{"compound": "Ni1 Pd1 Si2", "space_group": "#25", "method": "PBEsol", "density of states within about 0.4 eV of the Fermi level [states/eV per atom]": 0.285}
{"compound": "Ge1 O6 Si2", "space_group": "#5", "method": "HSE06@PBE", "computed smallest direct gap [eV]": 6.682}
{"compound": "C2 Nb1 Si2 Sn1", "space_group": "#156", "method": "rev-vdW-DF2", "remark": "doubtful: it includes the strain energy of another functional's geometry", "energy of formation [eV/atom]": 0.48}
{"compound": "Cs1 Mo2 O8 Sc1", "space_group": "#164", "system": "-0.5% uniaxial strain along [1-100]", "method": "r2SCAN", "computed smallest direct gap [eV]": 4.128}
{"compound": "Se4 V1 Zr1", "space_group": "#7", "system": "-2.4% biaxial strain in the (001) plane", "method": "SevenNet-0 (machine-learned potential)", "energy relative to the unstrained cell [meV/atom]": 9.074, "mean in-plane stress, positive in tension [GPa]": -2.803}
{"compound": "Se3 Te1 Ti4", "space_group": "#187", "method": "SevenNet-0 (machine-learned potential)", "bulk modulus [GPa]": 86}
{"compound": "Fe2Pt3Ni3", "space_group": "Pmm2", "method": "SCAN", "net moment [μB/atom]": 1.28}
{"compound": "Co1 Mg1 O2", "space_group": "#166", "system": "at 6 GPa", "method": "PBEsol", "net moment [μB/atom]": 0.75}
{"compound": "Co4 Mn1 O5", "space_group": "#156", "method": "r2SCAN", "net moment [μB/atom]": 0.20}
{"compound": "wurtzite CdS", "space_group": "#186", "system": "-2.4% uniaxial strain along [11-20]", "method": "PBEsol", "lowest optical phonon at the zone centre (negative if imaginary) [cm⁻¹]": 39.20}
{"compound": "Al4 Mg1 O8 Zn1", "space_group": "#216", "method": "PBE", "remark": "doubtful", "hole mass (harmonic mean over directions) [m_e]": 1.066}
{"compound": "Cd1 Cl2", "space_group": "#166", "system": "+1.5% biaxial strain in the (0001) plane", "measured": "unstrained Cd1 Cl2 (R-3m): band gap = 6.4 eV (single crystal, near-normal-incidence reflectance)", "method": "HSE06", "computed smallest direct gap [eV]": 4.629}
{"compound": "Ge1 O4 Si1", "space_group": "#5", "system": "-1% uniaxial strain along [001]", "method": "HSE06@PBE", "computed smallest direct gap [eV]": 6.064}
{"compound": "C1 Ge8 Si3", "space_group": "#6", "method": "PBE+D3(BJ)", "remark": "doubtful: it includes the strain energy of another functional's geometry", "energy of formation [eV/atom]": 0.20}
{"compound": "S1 Se1 V1", "space_group": "#156", "system": "+1.6% biaxial strain in the (0001) plane", "method": "PBE+D3(BJ)", "lattice constant a [Å]": 3.274, "lattice constant c [Å]": 17.16, "density [g/cm³]": 5.066, "mean distance to the nearest neighbour [Å]": 2.405, "shortest distance from S to its first shell of neighbours [Å]": 2.340, "longest distance from S to its first shell of neighbours [Å]": 2.363}
{"compound": "C4 Hf3 Ti1", "space_group": "#47", "system": "+2% biaxial strain in the (001) plane", "method": "PET-OMAD-S (machine-learned potential)", "volume [Å³/atom]": 12.1}